Formula, Space group, Case, Functional, Remark, Result, experimental value
C₁₆H₆Cl₂N₄, "P2₁/c, No. 14", pressurized to 4 GPa, rVV10, -, hole eff. mass (directional harmonic avg.) 1.774 mₑ, -
chromium titanium niobium nitride Cr₂TiNbN₄, "P2/m, No. 10", ferromagnetic alignment, BEEF-vdW, -, theoretical Eg 0.00 eV, -
indium vanadium oxide In₃VO₇, "R3m, No. 160", "(0001) biaxial strain, ε = -1%", HSE06 hybrid DFT, -, strain component in the direction normal to (0001) 1.095 %, -
γ-Li₃PO₄, -, "(010) biaxial strain, ε = +3%", r2SCAN meta-GGA, without LO-TO splitting, ω_max(Γ) 1136 1/cm, "unstrained Li3PO4 (Pnma): highest zone-centre phonon = 1153 cm⁻¹ (powder, infrared absorption)"